- rutile-type TaO₂: r²SCAN mean atomic volume 12 A^3/atom [observed: TaO2 (I41/a): volume = 11.31 Å³/atom (diffraction)]
- Rb₃SrCa₂Bi₃ (Pmmn): GGA-PBE mean atomic volume 46 A^3/atom
- Er₂AlSi₂ (Immm): GGA-PBE mean atomic volume 20 A^3/atom [observed: volume = 19.56 Å³/atom (diffraction)]
- Ba3Mg4Cd2Sb6 (P-3m1): GGA-PBE mean atomic volume 33 A^3/atom
- ScMgRhPb (F-43m): r²SCAN mean atomic volume 19 A^3/atom
- NaBiW₂O₈ (P2/c): HSE mean atomic volume 13 A^3/atom
- SbSeI (Pnma): r²SCAN+D4 mean atomic volume 33 A^3/atom [observed: volume = 31.15 Å³/atom (diffraction)]
- ScTeI (Pmmn): r²SCAN+D3 mean atomic volume 34 A^3/atom
- HoTm₃O₆ (R-3): GGA-PBE mean atomic volume 15 A^3/atom
- Cr(SO4)(OH) (C2/c): GGA-PBE mean atomic volume 11 A^3/atom
- MgSn₂F₆ (C2/c): GGA-PBE mean atomic volume 22 A^3/atom
- As₂TeSeS (P1): r²SCAN+D4 mean atomic volume 29 A^3/atom
- K₂Mo₃O₁₀ (C2/c): r²SCAN mean atomic volume 16 A^3/atom [observed: volume = 16.02 Å³/atom (diffraction)]
- Fe₃SiO₅ (P-31m): r²SCAN+U mean atomic volume 13 A^3/atom
- K₄Ti₂Ta₂O₁₁ (Cm): r²SCAN+U mean atomic volume 14 A^3/atom
- NaCrP₂S₆ (C2/c): r²SCAN+rVV10 mean atomic volume 22 A^3/atom